Computed values

PET-OMat-S (machine-learned potential) predicts that rhombohedral In5N2As3 in R3m, rhombohedral has an elastic constant C44 of 23.63 GPa, a Poisson's ratio (Hill average) of 0.320, a Vickers hardness (empirical estimate) of 3.781 GPa, a longitudinal speed of sound in a polycrystal of 4.044 km/s, a transverse speed of sound in a polycrystal of 2.081 km/s and an elastic Debye temperature of 241.4 K. r2SCAN gives LaAg2GeSb in P4/nmm a lattice constant a of 4.519 Å, a lattice constant c of 11.41 Å, a density of 7.822 g/cm³ and a mean distance to the nearest neighbour of 2.841 Å. PET-OMat-S (machine-learned potential) gives cubic nickel copper oxide (Ni3CuO) in Pm-3m, cubic a volume of 12 Å³ per atom. r2SCAN+D4 predicts that orthorhombic lanthanum indium oxide (La4In5O13) in Pbam, orthorhombic has a density of states within about 0.4 eV of the Fermi level of 0.103 states/eV per atom. LDA predicts that triclinic C10H10Au2Cl2N2Se2 in P-1, triclinic (remark: doubtful: it includes the strain energy of another functional's geometry) has a formation energy of 0.0 eV per atom. r2SCAN predicts that PbHgTe2 in C2/m (-2.4% biaxial strain in the (010) plane) has a density of states within about 0.4 eV of the Fermi level of 0.299 states/eV per atom, an energy relative to the unstrained cell of 6.437 meV/atom and a mean in-plane stress, positive in tension of -1.339 GPa. PBEsol gives trigonal Nb2Na2Se3O in P3m1, trigonal an electron effective mass of 0.60 electron masses. HSE06 gives orthorhombic TiRu6Al intermetallic in Pmm2, orthorhombic a density of states within about 0.2 eV of the Fermi level of 0.534 states/eV per atom. SevenNet-0 (machine-learned potential) predicts that tetragonal zirconium nickel copper silicide (ZrNiCuSi2) in I-4m2, tetragonal (remark: without LO-TO splitting) has a highest zone-center phonon of 510 cm⁻¹. PBEsol+D3 gives orthorhombic CF4 in Cmc2_1, orthorhombic an electron effective mass of 2.36 electron masses. Experiment gives Zr5Al4 (P63/mcm) a formation enthalpy of -468 kJ/mol, or -0.5389 eV/atom (Knudsen effusion). HSE06 predicts that hexagonal Zr5Al4 intermetallic in P6_3/mcm, hexagonal has a formation energy of -0.5 eV per atom. optB88-vdW gives monoclinic AgHSe in Cc, monoclinic a hole mass (harmonic mean over directions) of 0.380 m_e. r2SCAN gives MgCdRh8Zn4Ge2 in I4/mmm a lattice constant a of 6.024 Å, a lattice constant c of 12.23 Å, a density of 10.23 g/cm³ and a mean distance to the nearest neighbour of 2.589 Å. HSE06 predicts that MgCu2HfTe4 in I-42m has a calculated smallest direct gap of 1.895 eV. GW (G0W0@r2SCAN) predicts that cubic strontium cadmium oxide (Sr3CdO4) in Pm-3m, cubic has a calculated band gap of 1.7 eV. r2SCAN predicts that cubic scandium lutetium gallium oxide (Sc6LuGaO) in F-43m, cubic has a calculated band gap of 0.0 eV.